formula  space group  system  experiment  theory  remark  result
MgLa2MoO6  R-3  neutral Mg-on-La antisite, 30-atom cell  -  HSE  -  density of states within about 0.4 eV of the Fermi energy 0.115 states/eV per atom; spin polarization P close to the Fermi level 100 %; total spin moment per cell 5 μ_B; largest single-site spin moment (m_max) 1.070 μ_B
Nb1 Rh1 Ru1 Sc1  F-43m, cubic  (110) facet, 8.9 Å thick film  -  r²SCAN  -  E_vac − E_F 4.20 eV
Au1 Ba1 Ge2 Pd1  Cmme, orthorhombic  K-on-Ba substitution, site fraction 1/6  -  r²SCAN  -  substitutional energy 1.83 eV
La1 Ru1  P6₃/mmc, hexagonal  neutral O interstitial, simulation box of 32 atoms  -  r2SCAN+rVV10  doubtful  density of states within about 0.4 eV of the Fermi energy 0.505 states/eV per atom
Bi1 O3 Y1  R-3, rhombohedral  -  Bi1 O3 Y1 (defective fluorite-type cubic, Fm-3m): smallest direct gap 3.6 eV (film, spectroscopic ellipsometry and optical transmission)  WC  -  calculated bandgap 2.16 eV
Cd1 Se1 Te1 Zn1  Pmn2₁, orthorhombic  Cu-on-Zn substitution, site fraction 1/8  -  GGA-PBEsol  -  substitutional energy 1.26 eV
U3FePt2Ga3  P-6  -  -  SOGGA  doubtful  average volume per atom 17.3 A^3/atom
Pd3 Se4  R-3m, rhombohedral  -  -  r2SCAN+rVV10  -  density of states within about 0.4 eV of the Fermi energy 0.378 states/eV per atom
Al4 As1 In2 N5  P3m1, trigonal  neutral vacancy on the In sublattice (site 1 of 2), 48-atom cell, chemical potentials of the pure elements  -  PET-OMat-S (machine-learned potential)  -  formation energy 3.28 eV
Bi1 F6 Rb3  R3, rhombohedral  neutral vacancy on the Rb sublattice (site 3 of 3), 30-atom cell, chemical potentials of the pure elements  -  GAM  doubtful: it includes the strain energy of another functional's geometry  formation energy 4.55 eV
Cd2 Mg2 S3 Se1  P3m1, trigonal  Cl-on-S substitution (site 2 of 3), site fraction 1/12  -  DFT-LDA  -  substitutional energy 1.13 eV
Bi1 Sc5 Te4  Immm, orthorhombic  (010) facet, 5.8 Å thick film  -  DFT-LDA  -  E_vac − E_F 4.02 eV
Ca1 Ga2 Pd1 Pt1  P4/nmm, tetragonal  (100) facet, 8.2 Å thick film  -  HSE  -  calculated bandgap 0.00 eV
CuWO3F2  P21/m  Fe substituting for Cu, 1 in 4  -  r2SCAN+rVV10  -  substitutional energy -1.90 eV
Sc2Al3SiGe  Cm  -  -  DFT-LDA  -  density of states within about 0.4 eV of the Fermi energy 0.297 states/eV per atom
F6 In1 Li2 Na1  R3, rhombohedral  neutral vacancy on the Li sublattice (site 2 of 2), simulation box of 40 atoms  -  r2SCAN+D3(BJ)  -  total spin moment per cell 1 μ_B; largest single-site spin moment (m_max) 0.091 μ_B